Calculated properties

ordered W0.5Mo0.5S2 (Pmma, No. 51), temperature: 300
functional: r2SCAN+rVV10
lattice thermal conductivity along the c axis at 300 K (BTE, r2SCAN): 74.56 W m-1 K-1

Ba2SrLaZr2Ti2N8 (P4mm, No. 99)
functional: r2SCAN+rVV10
formation energy: -1.59 eV atom⁻¹

Sc3Pt2AuSiSb2 (Imm2)
functional: DFT-r2SCAN
density: 8.81 g/cm3
formation energy with respect to competing phases: 22 meV/atom
atomization energy per atom: 5.19 eV atom⁻¹

(10-12)-oriented ScRh2In surface (P63/mmc, No. 194)
functional: DFT-r2SCAN
surface formation energy: 1.31 J/m^2

Ni3Pt (P63/mmc, No. 194)
functional: OFR2
formation energy: -0.04 eV atom⁻¹

LiLuTi2O6 (Pnma, No. 62)
functional: DFT-r2SCAN
modulus of elasticity in shear: 87 GPa
Young's modulus (Y): 227 GPa

Ba2La2Nd2Mg3HfTa2O18 (P-1, No. 2)
functional: DFT-r2SCAN
remark: 4f moments left out
magnetic moment: 0.00 μ_B/atom

AlSiAs (P3m1, No. 156)
functional: DFT-r2SCAN
V/N: 22.1 A^3/atom

NiHf2S4 (Fd-3m, No. 227)
functional: DFT-r2SCAN
formation energy: -1.49 eV atom⁻¹

ZnZrTa2O8 (P-1, No. 2)
functional: DFT-r2SCAN
formation energy: -2.96 eV atom⁻¹

magnesium metagermanate (P63/mmc, No. 194), NSP calculation
functional: r2SCAN+U
formation energy: -2.26 eV atom⁻¹
lab value: MgGeO3 (phase not stated): formation enthalpy = -1208.3 kJ/mol (298 K)

InGaO3 (R3m, No. 160), temperature: 300
functional: Boltzmann equation in PET-MAD, on a structure that the potential relaxed and DFT didn't
average κL at 300 K (MLIP, BTE): 21.30 W m-1 K-1
largest eigenvalue of the κl tensor at 300 K (MLIP + BTE): 21.99 W m-1 K-1
min. principal κL (300 K, BTE, MLIP): 19.92 W m-1 K-1
ratio of maximum to minimum directional lattice thermal conductivity at 300 K from the Boltzmann transport equation with a machine learning interatomic potential: 1.10
isotopically pure mean κL at 300 K (MLIP, BTE): 21.42 W m-1 K-1
mean relative phonon linewidth at 300 K (BTE, machine-learning potential): 1.44 %

ErMgHg2 (Fm-3m, No. 225)
functional: DFT (LDA)
formation energy: -0.59 eV atom⁻¹

Sc2TeSe2 (Immm, No. 71)
functional: phonons at Γ and the response to a field (r2SCAN+rVV10)
DC dielectric constant specified in the AMSET settings: 20.7
effective POP energy: 33 meV

La3Ge4Si2N11 (P4bm, No. 100)
functional: at 0 K, r2SCAN
maximum rij^S: 1.98 pm/V
maximum clamped electro-optic figure of merit n³r: 25.3 pm/V
clamped (n³r/ε)_max with ε along the field: 2.03 pm/V

Y2GaP (Cmcm, No. 63)
functional: r2SCAN with the coupling to phonons
Sommerfeld coefficient γ (r2SCAN, SOC-corrected where applicable): 5.24 mJ/(mol K²)

HgInPSe (R3m, No. 160)
functional: r2SCAN+rVV10
magnetic moment: 0.00 μ_B/atom

PaMn2 (Fd-3m, No. 227)
functional: DFT-r2SCAN
density: 11.47 g/cm3
formation energy with respect to competing phases: -22 meV/atom
atomization energy per atom: 4.30 eV atom⁻¹
DOS at the Fermi level: 0.75 per eV per atom

BaHgCdSb2 (Pnma, No. 62)
functional: HSE06+D3
calculated Eg (direct): 0.52 eV
density: 7.79 g/cm3
formation energy with respect to competing phases: 23 meV/atom

Sr3Hf2O7 (Cmc21)
functional: DFT-r2SCAN
static k value: 25.0

CdZnSb2 (P212121), temperature: 600, bands: hse06, carriers: electrons, doping: 19
functional: r2SCAN's bands fitted to HSE06's (with spin-orbit coupling)
E_CBM − E_VBM of the bands used (HSE06+SOC): 0.42 eV

Ca2Pt3In (R-3m, No. 166)
functional: DFT-PBEsol
formation energy: -0.85 eV atom⁻¹

germanium(IV) oxide (I4/m, No. 87)
functional: B3LYP
static k value: 9.2
lab value: GeO2 (P42/mnm): static permittivity = 14.5 (single crystal, in the basal plane, infrared reflectance)

YRuO4 (P21/c, No. 14)
functional: DFT-HSE06
calculated Eg (direct): 1.89 eV
calculated band gap in the presence of spin-orbit coupling: 1.82 eV

calcite-type aluminium orthoborate
functional: r2SCAN, of the electrons alone, at long wavelengths
birefringence: 0.073
optical refractive index: 1.742

AlCr6Rh3O24 (R3, No. 146)
functional: r2SCAN+U
density: 3.51 g/cm3
formation energy with respect to competing phases: 23 meV/atom

Lu4HfGe2O12 (P-1, No. 2)
functional: DFT-HSE06
formation energy: -3.01 eV atom⁻¹

La6Ni6P16S (I-43m, No. 217)
functional: DFT-r2SCAN
density: 5.40 g/cm3
formation energy with respect to competing phases: 0 meV/atom
atomization energy per atom: 4.84 eV atom⁻¹
DOS at the Fermi level: 0.14 per eV per atom

Ba3CrO5 (P4/ncc, No. 130)
functional: r2SCAN+U
modulus of elasticity in shear: 38 GPa
Young's modulus (Y): 95 GPa

Cs2Rb8Cr11Te16 (P1, No. 1)
functional: DFT-r2SCAN
modulus of elasticity in shear: 7 GPa
Young's modulus (Y): 18 GPa

(10-2)-oriented ordered ZnI2.5Cl0.5 surface (C2/c, No. 15)
functional: DFT-r2SCAN
surface formation energy: 0.14 J/m^2

TaWGe (Ima2)
functional: DFT-r2SCAN
density: 15.15 g/cm3
formation energy with respect to competing phases: 230 meV/atom
atomization energy per atom: 6.59 eV atom⁻¹
DOS at the Fermi level: 0.64 per eV per atom